First-principles data

According to HSEsol, a (010) film of Ba3Cu2O5 (about 8 Å thick (on the ordered crystal's own axes), with Ca for the outermost Ba) has an ionization potential (IP) of 4.21 eV. At the HSE06 hybrid DFT level, the (110) surface of ordered Hf₀.₅Zr₂.₅In₂ in P4/mmm, No. 123 (6.6 Å thick film) shows a DOS within ~0.2 eV of E_F of 0.871 states/eV per atom. At the PET-MAD-S 1.6 (machine-learned potential) level, neutral Ge on the Sc site in ScNbGe in I4/mmm, No. 139 (30-atom supercell, elemental reference states) shows an E_form of 2.51 eV. At the DFT-LDA level, the (100) surface of MgZn₂Se₃ in I4̄m2, No. 119 (10.1 Å thick film) shows an ionization potential (IP) of 6.01 eV. According to SOGGA, Nb8CuNi3Al12 in R-3m (remark: doubtful: it includes the strain energy of another functional's geometry) has a formation energy per atom of -0.48 eV atom⁻¹. At the rMS-RPBEl level, ordered Ta₀.₂₅Nb₀.₇₅W in Pmmm, No. 47 shows a DOS within ~0.4 eV of E_F of 0.729 states/eV per atom. According to DFT (PBEsol), nadorite (PbSbO₂Cl) has a cell volume per atom of 18.4 Å^3/atom. As measured, it has a volume of 18.69 Å³/atom (diffraction). At the r2SCAN meta-GGA level, a (112̄0) thin film of PtB (ca. 9 Å thick, outermost platinum exchanged for palladium) shows an E_vac − E_F of 4.69 eV.